Calculated properties

Ba3BiFeTi3O12 (R3m)
functional: PBEsol+U
ε_inf: 6.23
lowest optical phonon frequency ω_opt(Γ): 60 cm^-1
highest zone-centre phonon wavenumber with the longitudinal-optical (LO) correction: 764 cm^-1
mean wavenumber of the polar vibrational modes: 132 cm^-1

Li2CaGe2Te4 (R-3m)
functional: r²SCAN
ε_inf: 11.54

Sr(N3)F (P-6m2)
functional: PBE0
ε_inf: 2.41
lowest optical phonon frequency ω_opt(Γ): 91 cm^-1
highest zone-centre phonon wavenumber with the longitudinal-optical (LO) correction: 2303 cm^-1

Cd2SiO4 (R-3)
functional: r²SCAN0
ε_inf: 2.84
lowest optical phonon frequency ω_opt(Γ): 33 cm^-1
highest zone-centre phonon wavenumber with the longitudinal-optical (LO) correction: 1020 cm^-1

BeB2S4 (I-4)
functional: r²SCAN
ε_inf: 6.05
lowest optical phonon frequency ω_opt(Γ): 233 cm^-1
highest zone-centre phonon wavenumber with the longitudinal-optical (LO) correction: 734 cm^-1
mean wavenumber of the polar vibrational modes: 571 cm^-1

Sr2MgAs2 (Cmc21)
functional: HSEsol
ε_inf: 7.39
lowest optical phonon frequency ω_opt(Γ): 79 cm^-1
highest zone-centre phonon wavenumber with the longitudinal-optical (LO) correction: 311 cm^-1

NiO (Fm-3m)
functional: HSE06, on the structure from r²SCAN+U
ε_inf: 5.11
experimental value: electronic permittivity = 5.25 (at room temperature, by infrared reflectivity, on a single crystal)

Ba2Zr7O16 (R-3)
functional: r²SCAN
ε_inf: 4.60
lowest optical phonon frequency ω_opt(Γ): 96 cm^-1
highest zone-centre phonon wavenumber with the longitudinal-optical (LO) correction: 758 cm^-1
mean wavenumber of the polar vibrational modes: 250 cm^-1

hexagonal Gd2O3 (P-3m1)
functional: HSE06, on the structure from r²SCAN
ε_inf: 4.14
experimental value: Gd2O3 (Ia-3): electronic permittivity = 4.4 (square of refractive index)

LuTaO4 (I41/a)
functional: r²SCAN
ε_inf: 4.36
lowest optical phonon frequency ω_opt(Γ): 81 cm^-1
highest zone-centre phonon wavenumber with the longitudinal-optical (LO) correction: 811 cm^-1
mean wavenumber of the polar vibrational modes: 148 cm^-1
experimental value: LuTaO4 (M'-type fergusonite, P2/a, P2/c): electronic permittivity = 4.18 (ceramic, 300 K, infrared reflectivity fit)

KBa5Hf5NbO18 (Pmmm)
functional: r²SCAN
ε_inf: 4.42
lowest optic-mode frequency ω_opt,min: 69 cm^-1
highest zone-centre phonon wavenumber with the longitudinal-optical (LO) correction: 825 cm^-1

Sr18NiTi8O36 (Fmmm)
functional: r²SCAN
ε_inf: 4.80
lowest optical phonon frequency ω_opt(Γ): 50 cm^-1
highest zone-centre phonon wavenumber with the longitudinal-optical (LO) correction: 826 cm^-1
static birefringence Δn(0): 3.56
lowest polar transverse optical phonon frequency ωTO: 54 cm^-1

Rb3As9P2 (Pbcn)
functional: r²SCAN
ε_inf: 5.24

WO3 (P21/c)
functional: r²SCAN+U
ε_inf: 5.18
lowest optical phonon frequency ω_opt(Γ): 44 cm^-1
highest zone-centre phonon wavenumber with the longitudinal-optical (LO) correction: 1075 cm^-1
lowest polar transverse optical phonon frequency ωTO: 69 cm^-1
static birefringence Δn(0): 7.85
experimental value: WO3 (phase not stated): electronic permittivity = 5 (298 K, evaporated film)

In2AlAsP3H3 (Cmc2_1)
functional: HSEsol
ε_inf: 6.98
lowest optical phonon frequency ω_opt(Γ): 53 cm^-1
highest zone-centre phonon wavenumber with the longitudinal-optical (LO) correction: 2396 cm^-1

RbBaTiNbO6 (R3m)
functional: r²SCAN
ε_inf: 4.99
lowest optical phonon frequency ω_opt(Γ): 131 cm^-1
highest zone-centre phonon wavenumber with the longitudinal-optical (LO) correction: 826 cm^-1
mean wavenumber of the polar vibrational modes: 234 cm^-1

CsLu2TaO6 (C2/m)
functional: r²SCANh
ε_inf: 2.91
lowest optical phonon frequency ω_opt(Γ): 19 cm^-1
highest zone-centre phonon wavenumber with the longitudinal-optical (LO) correction: 704 cm^-1

Hf9Ti2Sn5O32 (P2)
functional: r²SCAN
ε_inf: 4.52
lowest optical phonon frequency ω_opt(Γ): 69 cm^-1
highest zone-centre phonon wavenumber with the longitudinal-optical (LO) correction: 784 cm^-1

Gd3NbO7 (Ama2)
functional: PBEsol, on the structure from r²SCAN
ε_inf: 5.20

HfTiO4 (P2_12_12_1)
functional: r²SCAN
ε_inf: 5.22
lowest optical phonon frequency ω_opt(Γ): 80 cm^-1
highest zone-centre phonon wavenumber with the longitudinal-optical (LO) correction: 835 cm^-1
mean wavenumber of the polar vibrational modes: 133 cm^-1
minimum principal static dielectric constant εs,min: 41.3

CuBe2BS4 (I-42m)
functional: r²SCAN
ε_inf: 6.19
lowest optical phonon frequency ω_opt(Γ): 145 cm^-1
highest zone-centre phonon wavenumber with the longitudinal-optical (LO) correction: 690 cm^-1
mean wavenumber of the polar vibrational modes: 544 cm^-1

LiBeF3 (C2/c)
functional: r²SCAN
ε_inf: 1.90
lowest optic-mode frequency ω_opt,min: 86 cm^-1
highest zone-centre phonon wavenumber with the longitudinal-optical (LO) correction: 1006 cm^-1
1/ε∞ − 1/ε_0: 0.339

GaWN3 (Cc)
functional: r²SCANh
ε_inf: 4.91
lowest optical phonon frequency ω_opt(Γ): 110 cm^-1
highest zone-centre phonon wavenumber with the longitudinal-optical (LO) correction: 1190 cm^-1

Na2Zn4W4SiO16F6 (P-1)
functional: r²SCANh
ε_inf: 3.55
lowest optical phonon frequency ω_opt(Γ): 35 cm^-1
highest zone-centre phonon wavenumber with the longitudinal-optical (LO) correction: 939 cm^-1

Hf7TiO16 (P-4m2)
functional: r²SCAN
ε_inf: 4.92
lowest optical phonon frequency ω_opt(Γ): 68 cm^-1
highest zone-centre phonon wavenumber with the longitudinal-optical (LO) correction: 757 cm^-1
mean wavenumber of the polar vibrational modes: 165 cm^-1

ScAlF6 (R-3)
functional: r²SCAN
ε_inf: 2.06
lowest optical phonon frequency ω_opt(Γ): 85 cm^-1
highest zone-centre phonon wavenumber with the longitudinal-optical (LO) correction: 746 cm^-1

Ti5O9(SO4) (P-1)
functional: HSE
ε_inf: 4.23
lowest optical phonon frequency ω_opt(Γ): 49 cm^-1
highest zone-centre phonon wavenumber with the longitudinal-optical (LO) correction: 1443 cm^-1

Ti4Ta2O13 (C2/c)
functional: r²SCANh
ε_inf: 5.65
lowest optical phonon frequency ω_opt(Γ): 49 cm^-1
highest zone-centre phonon wavenumber with the longitudinal-optical (LO) correction: 1004 cm^-1

CaMgZn2O4 (Pmn2_1)
functional: r²SCAN
ε_inf: 3.51
lowest optical phonon frequency ω_opt(Γ): 95 cm^-1
highest zone-centre phonon wavenumber with the longitudinal-optical (LO) correction: 645 cm^-1
mean wavenumber of the polar vibrational modes: 366 cm^-1

Hg2WO4 (C2/c)
functional: r²SCANh
ε_inf: 5.29
lowest optical phonon frequency ω_opt(Γ): 45 cm^-1
highest zone-centre phonon wavenumber with the longitudinal-optical (LO) correction: 939 cm^-1

GeNbWO5N (Cc)
functional: r²SCANh
ε_inf: 6.32
lowest optical phonon frequency ω_opt(Γ): 94 cm^-1
highest zone-centre phonon wavenumber with the longitudinal-optical (LO) correction: 993 cm^-1

CrMoO6 (P2_1/c)
functional: r²SCAN
ε_inf: 3.97
lowest optical phonon frequency ω_opt(Γ): 25 cm^-1
highest zone-centre phonon wavenumber with the longitudinal-optical (LO) correction: 1104 cm^-1
mean wavenumber of the polar vibrational modes: 175 cm^-1